[DFT (r2SCAN)] Ti3WC4 (I4/mmm): calculated VBM–CBM gap = 0.00 eV
[r²SCANh] Bi2TeO6 (P21/c, no. 14): calculated VBM–CBM gap = 3.06 eV
[r²SCANh] Lu4As2O9 (P1, no. 1): calculated VBM–CBM gap = 3.77 eV
[hybrid DFT (HSE06)] YScO2(O2) (Cm, no. 8): calculated VBM–CBM gap = 5.47 eV
[hybrid DFT (HSE06)] Mg2ZnS3 (Cc): calculated VBM–CBM gap = 4.14 eV
[hybrid DFT (HSE06)] BaTb2O4 (Pnma, no. 62) (remark: 4f levels left out): calculated VBM–CBM gap = 4.73 eV
[hybrid DFT (HSE06)] Rb3FeO3 (C2/m, no. 12): calculated VBM–CBM gap = 3.53 eV
[DD-RSH-CAM with spin-orbit coupling] K2SiAs2 (Ibam, no. 72): calculated VBM–CBM gap = 2.13 eV
[r²SCANh] La3In5O12 (Pm, no. 6): calculated VBM–CBM gap = 3.38 eV
[r²SCAN+rVV10] BiZr2O2 (I4/mmm, no. 139): calculated VBM–CBM gap = 0.00 eV
[DFT (r2SCAN)] Cu2GeSe3 (Cc, no. 9): calculated VBM–CBM gap = 0.07 eV; vs experiment: band gap = 0.81 eV (300 K, optical absorption edge)
[hybrid DFT (HSE06)] spinel MgSc2Se4 (Fd-3m, no. 227): calculated VBM–CBM gap = 2.03 eV; vs experiment: band gap = 2.3 eV (powder, optical absorption)
[hybrid DFT (HSE06)] Cd3Zr2O7 (Cmc21, no. 36): calculated VBM–CBM gap = 3.56 eV
[DFT (r2SCAN)] SrRu2O6 (P-31m): calculated VBM–CBM gap = 1.07 eV; vs experiment: band gap = 0.4 eV (single crystal, 10 K, Ru L3 RIXS)
[hybrid DFT (HSE06)] K2In2Te3 (C2/m, no. 12): calculated VBM–CBM gap = 1.63 eV
[hybrid DFT (HSE06)] Ag2CuSbSe4 (I-4, no. 82): calculated VBM–CBM gap = 0.29 eV
[DD-r²SCANH with spin-orbit coupling] AgCd2InS4 (Pmn21): calculated VBM–CBM gap = 2.28 eV
[PBE0] Ca3Al2O6 (I4/mmm): calculated VBM–CBM gap = 4.94 eV
[G0W0 with spin-orbit coupling] Mg2SeS (P-4m2): calculated VBM–CBM gap = 4.78 eV
[hybrid DFT (HSE06)] Ca2Ni3O8 (C2/m, no. 12): calculated VBM–CBM gap = 2.48 eV
[hybrid DFT (HSE06)] CaGa2O4 (P21/c): calculated VBM–CBM gap = 4.87 eV
[DFT (r2SCAN)] Ce3CoC4 (Immm, no. 71): calculated VBM–CBM gap = 0.00 eV
[hybrid DFT (HSE06)] Cs3Cd2F7 (I4/mmm, no. 139): calculated VBM–CBM gap = 5.79 eV
[hybrid DFT (HSE06)] CaNb2O6 (Pbcn, no. 60): calculated VBM–CBM gap = 5.34 eV